{"compound": "CdZnO2 (cadmium zinc oxide)", "space_group": "Pmm2, No. 25", "system": "V_Zn^{0}, biaxially strained by +1% in the (100) plane (ordered-cell indices), supercell of 32 atoms", "method": "r²SCAN", "net spin magnetic moment per cell [μB]": 1.938, "maximum local spin moment [μB]": 0.240}
{"compound": "Zr6CN5", "space_group": "Cmmm, No. 65", "method": "r²SCAN", "a-axis length [Å]": 4.599, "b-axis lattice constant [Å]": 13.84, "length of lattice vector c [Å]": 4.613}
{"compound": "rock-salt ZrN", "space_group": "Fm-3m", "system": "neutral N vacancy, 32-atom cell, Zr-rich", "method": "GGA-PBEsol", "formation energy [eV]": -0.41}
{"compound": "SnSi2CGe2", "space_group": "P3m1, No. 156", "system": "Si_Ge^{0} (3-fold site), biaxially strained by -2% in the (0001) plane (ordered-cell indices), supercell of 54 atoms, chemical potentials of the pure elements", "method": "r2SCAN+D3(BJ)-ATM", "formation energy [eV]": -0.06}
{"compound": "Ga2AlAs3 (gallium aluminum arsenide)", "space_group": "Imm2, No. 44", "system": "V_Ga^{0}, supercell of 30 atoms", "method": "GGA-PBE", "mean outward relaxation of the nearest neighbours around the defect [Å]": -0.206, "maximum displacement of a host atom from its unrelaxed position [Å]": 0.256}
{"compound": "Zr2Si (zirconium silicide)", "space_group": "I4/mcm, No. 140", "system": "(101) face, 8.2-Å-thick slab", "method": "GGA-PBEsol", "vacuum work function [eV]": 3.40}
{"compound": "LiFe6Ge4 (lithium iron germanide)", "space_group": "R-3m, No. 166", "method": "GGA-PBEsol", "mean density of states in a window of roughly ±0.4 eV centred on E_F [states/eV per atom]": 0.756, "spin polarization around the Fermi energy [%]": -51.03, "maximum local spin moment [μB]": 1.601}
{"compound": "BN", "system": "sheet", "method": "DFT-LDA", "VBM depth below vacuum [eV]": 6.08}
{"compound": "Mg2TiSiO6", "space_group": "R3", "system": "In substituting for Si, 1 in 4", "method": "GGA-PBEsol", "calculated max. energy gap near E_F [eV]": 3.174, "calculated E_LUMO − E_HOMO [eV]": 0.000}
{"compound": "Pb2ZrTiO6 (lead zirconium titanium oxide)", "space_group": "I4mm, No. 107", "system": "vanadium substituting for zirconium, 1 out of 4", "method": "GGA-PBEsol", "remark": "doubtful", "maximum local spin moment [μB]": 0.871}
{"compound": "HfZrTi2Si8 (hafnium zirconium titanium silicide)", "space_group": "Cm, No. 8", "method": "r2SCAN+SOC", "mean density of states in a window of roughly ±0.4 eV centred on E_F [states/eV per atom]": 0.256}
{"compound": "NaBiAsBr", "space_group": "R3m, No. 160", "system": "sheet, 2-layer", "method": "PBE+D3(BJ)", "average nearest-neighbor distance ⟨d_NN⟩ [Å]": 2.754, "distance between the outermost atomic planes [Å]": 12.50, "average spacing between neighboring layers [Å]": 7.637}
{"compound": "HfSnO4 (hafnium tin oxide)", "space_group": "P21/c, No. 14", "system": "(001) face, 5.3-Å-thick slab", "method": "PET-OMAD-S (machine-learned potential)", "γ_surf [J m-2]": 1.38}
{"compound": "CsLi2Cl3", "space_group": "Cmcm", "system": "Cd substituting for Li, 1 in 8", "method": "SevenNet-0 (machine-learned potential)", "remark": "doubtful: it relaxed to a cell whose proportions differ from the given one's by over 8%", "energy of substitution [eV]": 2.39}
{"compound": "Y2Sc4InN7 (yttrium scandium indium nitride)", "space_group": "I4mm, No. 107", "system": "Sn_Sc (site 2 of 4), 12.5% Sn-doped", "method": "GGA-PBEsol", "a-axis length [Å]": 3.282, "length of lattice vector c [Å]": 32.52, "average distance from the dopant site to its 6 nearest neighbors [Å]": 2.350, "ΔV/V (per-atom volumes) [%]": 1.091}
{"compound": "SrCdF4", "space_group": "R-3m", "system": "Sc substituting for Sr, 1 in 4", "method": "GGA-PBEsol", "a-axis length [Å]": 3.902, "length of lattice vector c [Å]": 19.30, "average distance from the dopant site to its 8 nearest neighbors [Å]": 2.170, "ΔV/V (per-atom volumes) [%]": -1.898}
{"compound": "HfZrS4 (hafnium zirconium sulfide)", "space_group": "P2/m, No. 10", "system": "Cl_S (next to 1 Hf and 2 Zr), biaxially strained by +2% in (100) (hexagonal {0001}), doped at 1 in 16", "method": "PBE+D3(BJ)", "energy of substitution [eV]": -0.22}
{"compound": "KAlTe2", "space_group": "I4/mcm", "system": "(101) surface, 5.3 Å film", "method": "PBE+D3", "EA [eV]": 2.25}
{"compound": "Na8Se3S", "space_group": "Pm-3m, No. 221", "method": "WC", "harmonic average of the effective mass of holes over crystal directions [m0]": 0.782}
{"compound": "Sr2ZrSnO6", "space_group": "Fm-3m", "method": "DFT-LDA", "longitudinal acoustic velocity (polycrystalline average) [km s⁻¹]": 7.135, "transverse sound velocity v_t of the polycrystalline aggregate [km s⁻¹]": 4.015, "Debye temperature Θ_D from the average sound velocity [K]": 559.7}
{"compound": "TaMoCN", "space_group": "P-6m2, No. 187", "system": "(11-20) face, 10.8-Å-thick slab", "method": "GGA-PBE", "vacuum work function [eV]": 3.05}
{"compound": "Mg8S7Se", "space_group": "P3m1", "system": "neutral Mg vacancy (site 8 of 8), 48-atom cell, from the pure elements", "method": "GGA-PBEsol", "formation energy [eV]": 6.26}
{"compound": "La2CoNi", "space_group": "R3m", "method": "GGA-PBE", "formation energy per atom [eV/atom]": -0.18}
{"compound": "ilmenite-type MgGeO3", "space_group": "R-3", "system": "(11-20) surface, 9.9 Å film", "method": "GGA-PBEsol", "VBM depth below vacuum [eV]": 6.95}
{"compound": "ThPt2 intermetallic", "space_group": "Fd-3m, No. 227", "system": "V_Pt^{0}, in the platinum-rich limit, using a cell of 24 atoms", "method": "r²SCAN", "formation energy [eV]": 2.67}
{"compound": "W3Mo2N5", "space_group": "Cm", "system": "neutral B interstitial, 30-atom cell", "method": "r²SCAN", "maximum displacement of a host atom from its unrelaxed position [Å]": 0.799}
{"compound": "HfTaSi2", "space_group": "R-3m", "system": "(11-20) surface, 7.3 Å film", "method": "GGA-PBEsol", "average nearest-neighbor distance ⟨d_NN⟩ [Å]": 2.526, "film thickness (nucleus to nucleus) [Å]": 6.072, "minimum interatomic distance [Å]": 2.430}
{"compound": "Pb2Ge5Si5", "space_group": "P3m1, No. 156", "system": "Sb_Pb (site 2 of 2), 1 out of 6", "method": "r²SCAN", "mean density of states in a window of roughly ±0.4 eV centred on E_F [states/eV per atom]": 0.141}
{"compound": "AuGa intermetallic", "space_group": "Pnma, No. 62", "method": "MACE-MPA-0 (machine-learned potential)", "mean atomic volume [Å³ per atom]": 18.6, "experimental value": "volume = 17.14 Å³/atom (diffraction)"}
{"compound": "rutile TiO2", "system": "Bi_Ti, 1 out of 8", "method": "GGA-PBE", "remark": "doubtful: it includes the strain energy of another functional's geometry", "energy of substitution [eV]": 7.85}
{"compound": "VPtNi intermetallic", "space_group": "Imm2, No. 44", "method": "GGA-PBEsol", "mean density of states in a window of roughly ±0.2 eV centred on E_F [states/eV per atom]": 0.790, "mean Fermi velocity ⟨v_F⟩ [10⁵ m/s]": 3.626}
{"compound": "AgTe3 (silver telluride)", "space_group": "Im-3m, No. 229", "method": "GGA-PBEsol", "formation energy per atom [eV/atom]": 0.02}